Computed values

beta-NaN3, at 1.5 gigapascals by DFT-r2SCAN → lattice parameter a 3.503 Å, cell parameter along the c axis 15.25 Å, crystallographic density D_x 1.998 g/cm^3, avg. NN distance r_NN 1.493 Å, shortest Na–neighbor distance in the first coordination shell 2.439 Å, d_max from Na to its first coordination shell 2.439 Å [experimental value: NaN3 (CsCl2I type, R-3m) at ambient pressure: a = 3.637, c = 15.209 Å; NaN3 (hexagonal, R-3m) at ambient pressure: density 1.853 g/cm³]
Rb (space group Im-3m) by SevenNet-0 (machine-learned potential) (remark: doubtful: the result may have an error that comes from the set-up or the analysis) → volume per atom 102.5 Å³/atom [experimental value: volume 87.10 Å³/atom (5 K, diffraction)]